Hg<sub>2</sub>SeTe (P3m1, trigonal); r2SCANh (remark: doubtful: the k-mesh, or the interpolation on it, may be too coarse); theoretical band gap 0.2 eV
KLiSnN2 (P-4m2), +1% biaxial strain in the (100) plane; PBEsol+D3(BJ); lowest optical phonon at the zone centre (negative if imaginary) 92.71 cm⁻¹
CdZrCSe (P3m1, trigonal); DFT (r2SCAN); theoretical smallest direct gap 1.346 eV
CuAu-I-type Ga<sub>2</sub>SbAs; DFT (r2SCAN) (remark: doubtful); lowest optical phonon at the zone centre (negative if imaginary) 67.31 cm⁻¹
Sc<sub>2</sub>Ge<sub>2</sub>S<sub>5</sub> (P-3m1, trigonal); revPBE; theoretical smallest direct gap 0.954 eV
SnSiO<sub>4</sub> (C2/m, monoclinic); DFT (PBE); mean electron effective mass 0.30 m_e
W<sub>4</sub>S<sub>5</sub>Se<sub>3</sub> (Pm, monoclinic), (001) plane strained biaxially by -0.5%; GFN1-xTB (tight binding); volume 18 Å³/atom
beta-MgPd<sub>3</sub> (Pm-3m, cubic); DFT (r2SCAN); lattice constant a 3.933 Å; density 9.380 g/cm³; mean distance to the nearest neighbour 2.781 Å
CoNiAl<sub>2</sub> (P4/mmm, tetragonal), (110) plane strained biaxially by -3.6%; LAK; net magnetic moment 0.3 μB/atom
BeBrCl (Ima2, orthorhombic), uniaxially strained by +2% along [001], zero transverse strain; GLLB-SC (remark: doubtful); hole mass (harmonic mean over directions) 3.969 m_e
Pb4SnS4Te (R3m); DFT (PBEsol); volume 27 Å³/atom
rhombohedral antimony triselenide (R-3m, rhombohedral); PBE+D3(BJ); density 6.090 g/cm³; mean distance to the nearest neighbour 2.835 Å; lattice constant a 4.022 Å; lattice constant c 28.05 Å; mean distance from the Se site to its first shell of neighbours 2.887 Å; vs measured: Sb2Se3 (R-3m): a = 4.02 Å (film, 15 nm, RHEED); Sb2Se3 (orthorhombic, Pnma): density = 5.81 g/cm³ (298 K)
Sn<sub>3</sub>Pb<sub>2</sub>Si (Cm, monoclinic), cell parameters taken from Sn<sub>3</sub>Ge<sub>2</sub>Si; DFT (LDA); density of states within about 0.2 eV of the Fermi level 0.531 states/eV per atom
monoclinic zirconium dioxide; SevenNet-0 (machine-learned potential); lowest optical phonon at the zone centre (negative if imaginary) 105.7 cm⁻¹
CuAu-type copper indium diselenide, (001) plane strained biaxially by -2%; PET-OMat-S (machine-learned potential); volume 25 Å³/atom; vs measured: unstrained CuInSe2 (I-42d): volume = 24.30 Å³/atom (293 K, diffraction)
BaSrFeBiO<sub>6</sub> (F-43m, cubic); WC (remark: doubtful: it includes the strain energy of another functional's geometry); formation energy -2.0 eV/atom
NaLaSeTe (R3m); WC; theoretical band gap 1.7 eV
Sc<sub>2</sub>BiFeO<sub>6</sub> (Cm, monoclinic); DFT (PBE) (remark: doubtful); hole mass (harmonic mean over directions) 1.631 m_e
In<sub>7</sub>Sb<sub>5</sub>As<sub>2</sub> (R3m, rhombohedral); PET-OMAD-S (machine-learned potential); formation energy -0.1 eV/atom
wurtzite tin carbide (P6<sub>3</sub>mc, hexagonal); DFT (PBE); theoretical smallest direct gap 0.963 eV
Cu2KSe2 (I4/mmm); DFT (r2SCAN) (remark: doubtful: it includes the strain energy of another functional's geometry); formation energy -0.6 eV/atom
AuAg<sub>2</sub>In<sub>2</sub> (Aea2, orthorhombic), under 8 GPa pressure; DFT (r2SCAN); lattice constant a 7.334 Å; lattice constant b 5.662 Å; lattice constant c 9.420 Å; density 10.91 g/cm³; mean distance to the nearest neighbour 2.705 Å; shortest distance from Ag to its first shell of neighbours 2.694 Å
CoCuIn3 (P3m1); DFT (PBE); lowest optical phonon at the zone centre (negative if imaginary) 96.80 cm⁻¹
CdZnSSe (Pmm2, orthorhombic), cell parameters taken from PbZnSSe; DFT (PBE); mean distance to the nearest neighbour 2.491 Å; mean distance from the Cd site to its 6 nearest neighbours 3.063 Å